Cr3C2 (Pnma): calculated and measured properties

Poisson's ratio
- calculated, r²SCAN+D4: 0.215
- calculated, LDA: 0.278
- calculated, r²SCAN: 0.21
- calculated, PBE: 0.274
- calculated, PBE+D3: 0.271
- calculated, revPBE+D3: 0.267
- calculated, rev-vdW-DF2: 0.277
- calculated, BLYP: 0.286
- calculated, AM05: 0.271
- calculated, PBEsol: 0.274
- calculated, vdW-DF3-opt2: 0.277
- calculated, r²SCAN+rVV10: 0.216
- calculated, RPBE: 0.272
- calculated, revTPSS: 0.267
- expt.: 0.28

Shear modulus
- calculated, BLYP: 142 GPa
- calculated, AM05: 190 GPa
- calculated, r²SCAN+D3: 172 GPa
- calculated, r²SCAN+D4: 170 GPa
- calculated, PBEsol: 186 GPa
- calculated, LDA: 193 GPa
- calculated, PBE: 170 GPa
- calculated, r²SCAN: 166 GPa
- calculated, revTPSS: 191 GPa
- calculated, optB88-vdW: 164 GPa
- calculated, r²SCAN+rVV10: 170 GPa
- calculated, vdW-DF3-opt2: 175 GPa
- calculated, rev-vdW-DF2: 174 GPa
- calculated, BEEF-vdW: 170 GPa
- expt.: 182 GPa (polycrystal, ultrasonic interferometry)

Bulk modulus
- calculated, vdW-DF-cx: 343 GPa
- calculated, r²SCAN+rVV10: 242 GPa
- calculated, r²SCAN+D3: 245 GPa
- calculated, vdW-DF3-opt2: 334 GPa
- calculated, rev-vdW-DF2: 331 GPa
- calculated, optB86b-vdW: 333 GPa
- calculated, r²SCAN: 233 GPa
- calculated, PBEsol: 350 GPa
- calculated, RPBE: 305 GPa
- calculated, BEEF-vdW: 316 GPa
- calculated, LDA: 370 GPa
- calculated, PBE+D3: 340 GPa
- calculated, HSEsol: 234 GPa
- calculated, PBE: 322 GPa
- expt.: 292 GPa (powder, synchrotron XRD in a diamond anvil cell to 44.5 GPa)